Simulation summary

At the MACE-MPA-0 (machine-learned potential) level, ScGaAl2O6 (scandium gallium aluminum oxide) in #146 (remark: without LO-TO splitting) shows a highest zone-center phonon frequency of 684 cm-1.
According to PET-MAD-S 1.6 (machine-learned potential), a sheet of MoS2 (remark: without LO-TO splitting) has a highest zone-center phonon frequency of 434 cm-1.
According to DFT-PBE, 4H-SiC in #186 (+4.5% biaxial strain in the (0001) plane) (remark: without LO-TO splitting) has a highest zone-center phonon frequency of 859 cm-1. Measurements on unstrained SiC (3-layer polytype, F-43m) find a highest zone-centre phonon of 795 cm⁻¹ (Raman).
At the DFT-PBEsol level, Cd2SSe in #115 (+4.5% biaxial strain in the (001) plane, other dimensions held) (remark: without LO-TO splitting) shows a highest zone-center phonon frequency of 215 cm-1.
According to DFT-PBEsol, beta-Mg2Si (remark: without LO-TO splitting) has a highest zone-center phonon frequency of 281 cm-1. In the lab, it shows a highest zone-centre phonon of 266.9 cm⁻¹ (300 K, infrared-active TO mode).
At the PET-OMat-S (machine-learned potential) level, Ga5AlN6 in Pm (remark: without LO-TO splitting) shows a highest zone-center phonon frequency of 710 cm-1.
At the PBE+D3(BJ) level, TiZrS4 (titanium zirconium sulfide) in #156 (-1.5% uniaxial strain along [11-20]) (remark: without LO-TO splitting) shows a highest zone-center phonon frequency of 370 cm-1.
According to PBE+D3(BJ), intermetallic CaMg2Bi2 in #164 (+1% biaxial strain in the (0001) plane) (remark: without LO-TO splitting) has a highest zone-center phonon frequency of 239 cm-1.
At the DFT-PBEsol level, RhCo2 in P-3m1 (remark: without LO-TO splitting) shows a highest zone-center phonon frequency of 291 cm-1.
At the DFT-PBEsol level, Y2ScInN4 (yttrium scandium indium nitride) in #166 (remark: without LO-TO splitting) shows a highest zone-center phonon frequency of 578 cm-1.
According to PET-MAD-S 1.6 (machine-learned potential), Ba2ZrTiO6 (barium zirconium titanium oxide) in #99 (-1% uniaxial strain along [100]) (remark: without LO-TO splitting) has a highest zone-center phonon frequency of 751 cm-1.
According to DFT-PBEsol, intermetallic AuZn2 in #139 (+1.5% uniaxial strain along [110]) (remark: without LO-TO splitting) has a highest zone-center phonon frequency of 179 cm-1.
According to DFT-PBE, LiBeP (lithium beryllium phosphide) in #129 (remark: without LO-TO splitting) has a highest zone-center phonon frequency of 619 cm-1.
At the PET-OMat-S (machine-learned potential) level, HfTi2NiSi4 (hafnium titanium nickel silicide) in #6 (remark: without LO-TO splitting) shows a highest zone-center phonon frequency of 420 cm-1.
According to DFT-PBEsol, Ge5Si in #156 (remark: without LO-TO splitting) has a highest zone-center phonon frequency of 381 cm-1.
At the SevenNet-l3i5 (machine-learned potential) level, Ca2NbSnO6 in Pmm2 (remark: without LO-TO splitting) shows a highest zone-center phonon frequency of 629 cm-1.